At the r2SCAN+D3(BJ) level, Sc2Se3 [C2/m, no. 12] shows a V/N of 23.9 Å³ per atom.
According to MACE-MPA-0 (machine-learned potential), Al2In2P3As [P3m1] has a lowest optical phonon frequency at Γ (imaginary shown as negative) of 49.77 cm⁻¹.
According to r²SCAN, ZnTe [P4_2/mnm, no. 136] has a V/N of 30.1 Å³ per atom. In the lab, ZnTe (F-43m) shows a volume of 28.08 Å³/atom (diffraction).
According to SevenNet-0 (machine-learned potential), W3Mo2C5 [P-6m2, no. 187] has a stiffness matrix element C44 of 142.6 GPa, a VRH Poisson's ratio of 0.337, a longitudinal acoustic velocity (polycrystalline average) of 6.679 km s⁻¹, a shear sound speed (polycrystalline) of 3.309 km s⁻¹ and a θD from elastic constants of 504.5 K.